- Pt2B (P63/mmc): optB88-vdW net moment 0.00 μB per atom
- vacancy-ordered double perovskite Cs2TeBr6 (Fm-3m), after r2SCAN+rVV10 structural relaxation: G0W0@HSE06 theoretical least direct gap 3.84 eV
- monoclinic Pb2VO2(SeO3)2Cl (P2_1), at the r2SCAN geometry: B3LYP theoretical least direct gap 2.95 eV
- rock-salt RbH (Fm-3m): DFT (PBEsol) volume 26.0 Å³ per atom [experimental value: volume 27.35 Å³/atom (298 K, diffraction)]